Computed values

[PBE0@PBE] BN [P-6m2], sheet, 1 layer: ionization energy = 7.00 eV
[GGA-PBEsol] InGaNAs [P3m1] (remark: without LO-TO splitting): highest-frequency Γ mode without LO–TO splitting = 478 cm^-1
[WC] ordered Hf₀.₅Ti₀.₅N [Pmmn]: calculated electronic band gap = 0.00 eV
[PBE+D3(BJ)] AuIn₂Sb₂ [P2/c], (001) facet, 8.6 Å film: workfunction = 4.32 eV
[WC] Cd2SeSO8 [Pm], neutral O vacancy (site 2 of 6), 24-atom cell, from the pure elements (remark: doubtful: it includes the strain energy of another functional's geometry): formation enthalpy = 0.40 eV
[GGA-PBEsol] half-Heusler MgPtSb [F-43m], (110) surface, 11.2 Å film: average DOS within approximately ±0.2 eV of the Fermi level = 0.402 states/eV per atom
[GGA-PBEsol] PdTaNbS₆ [Cm], two-dimensional (2D) nanosheet, 1 layer: average DOS within approximately ±0.2 eV of the Fermi level = 0.163 states/eV per atom
[r²SCAN] Ni₃Sn₄ [C2/m], (001) facet, 5.1 Å film: workfunction = 4.43 eV
[GGA-PBE] Hf₅CP₂N₂ [Cm]: enthalpy of formation = -1.20 eV/atom
[HSEsol] NaLaZr2O6 [Cmmm]: calculated electronic band gap = 4.00 eV
[PBEsol+D3(BJ)] ordered In₀.₅Ga₀.₅Se [P3m1], two-dimensional (2D) nanosheet, 3 layers (remark: doubtful): EA = 4.39 eV
[LDA] CsCl-type CoFe, (110) facet, 7.9 Å film (remark: doubtful: it includes the strain energy of another functional's geometry): specific surface energy = 3.12 J/m^2
[GGA-PBE] CdSbS₂Br [C2/m]: cell parameter a = 13.22 angstrom, lattice parameter b = 3.971 angstrom, unit-cell parameter c = 9.842 angstrom, ρ = 4.865 g cm⁻³, mean nearest-neighbour distance = 2.611 angstrom, lattice angle β of the conventional cell = 91.58 deg; vs observed: a = 12.938 Å (293.15 K, X-ray diffraction, on the paper's own axes)
[r2SCAN+D3(BJ)] alpha-AgF₂ [Pbca], two-dimensional (2D) nanosheet, 1 layer: enthalpy of formation = -1.14 eV/atom
[GGA-PBE] Mn₂GaAl₂Ge [P4mm], neutral vacant Mn site (Va_Mn), 24-atom cell: average DOS within approximately ±0.4 eV of the Fermi level = 0.467 states/eV per atom, DOS spin polarization near EF = -11.93 %, total spin magnetic moment of the cell = 14.15 μB, max. atomic spin moment ms = 2.217 μB
[rev-vdW-DF2] ordered SnS₁.₅Se₀.₅ [Cm], two-dimensional (2D) nanosheet, 3 layers (remark: doubtful): EA = 5.41 eV